DFT results

- Ti4AlC2O (P-6m2): MACE-MPA-0 (machine-learned potential) bulk modulus B0 149 GPa
- SeO2 (P212121), at 3 GPa: HSE06+D3 electron effective mass 0.76 m_0
- TaPt6Pb (Cmmm), ordered Cmmm structure: HSE06 (remark: doubtful: it includes the strain energy of another functional's geometry) ΔEf -0.5 eV per atom
- C2H3AuClN (P21/m), at 2 GPa: SevenNet-l3i5+D3(BJ) (machine-learned potential) (remark: without LO-TO splitting) highest-frequency Γ mode without LO–TO splitting 3002 1/cm
- KPH (P1), -3% strain applied along the [100] axis: PBEsol lattice parameter a 4.742 Å, b 5.485 Å, lattice parameter c 6.056 Å, theoretical density 1.698 g/cm^3, mean NN distance 1.864 Å, shortest K nearest-neighbour distance 2.639 Å
- MAX-phase Ti2AlN, -1.6% strain applied along the [0001] axis: BEEF-vdW DOS within ~0.2 eV of EF 0.472 states/eV per atom
- C12H24MnN6O2S4 (P21/c), at 2 GPa: PBEsol+DMFT computed energy band gap 3.5 eV
- Fe4CoPd2Ni (I4/mmm): EAM (force field) atomic volume 12 Å³ per atom
- ZnSiO3 (Ibam), -2% strain applied along the [001] axis: r²SCAN energy relative to the unstrained structure 3.301 meV per atom, uniaxial stress (tension positive) -3.743 GPa
- LiMgSc8Ag2Zn4 (P2/m): PBEsol DOS within ~0.4 eV of EF 0.979 states/eV per atom
- Sr2BaPBi (P4/mmm): HSE06 computed energy band gap 0.2 eV
- Na2La2NCl5 (I4/mmm): PBEsol+D3(BJ) computed energy band gap 0.0 eV
- BeZn2Se2Te (P3m1), +1.5% (10-10) biaxial strain: GLLB-SC electron effective mass 0.14 m_0
- TiTaMo5 (Fmm2): rev-vdW-DF2 (remark: doubtful: it includes the strain energy of another functional's geometry) ΔEf -0.1 eV per atom
- Ta2Si (I4/mmm): PBEsol Debye temperature from elastic constants 357.3 K
- Mg2LuTaO6 (R3): r²SCAN elastic constant C33 254.4 GPa, elastic constant C44 90.63 GPa, VRH Poisson's ratio 0.268, polycrystalline longitudinal sound velocity 6.221 km s⁻¹, transverse sound velocity vt of the polycrystalline aggregate 3.504 km s⁻¹, Debye temperature from elastic constants 515.0 K
- ordered Ga0.5Al0.5P (P3m1), +1% (0001) biaxial strain: PBEsol direction-averaged hole mass mh (harmonic mean) 0.345 m_0, energy relative to the unstrained structure 2.236 meV per atom, mean in-plane stress σ∥ (positive = tensile) 1.855 GPa
- VHf2SeS5 (Cm): LDA computed energy band gap 0.0 eV
- Ni3AgCu2Au2 (R3m): WC DOS within ~0.2 eV of EF 0.854 states/eV per atom
- Zr4RuSi4 (C2/m): r²SCAN ΔEf -1.0 eV per atom
- NiAg5In4 (C2/m), +2.4% biaxial strain in the (001) plane, other dimensions held: HSE06 (remark: doubtful) energy relative to the unstrained structure 9.736 meV per atom
- C4H5N3O5 (P-1), -1.2% (001) biaxial strain: HSE06+D3(BJ) atomic volume 10 Å³ per atom; vs observed: unstrained C4H5N3O5 (P-1): volume = 9.84 Å³/atom (170 K, diffraction)
- Ca4HfPtO8 (P2/m), -1.5% biaxial strain in the (010) plane: PBEsol median optical transition energy 7.535 eV, energy relative to the unstrained structure 5.278 meV per atom, mean in-plane stress σ∥ (positive = tensile) -4.194 GPa
- C4H8I4Sn (P-421c): DD-RSH-CAM computed lowest direct bandgap 5.553 eV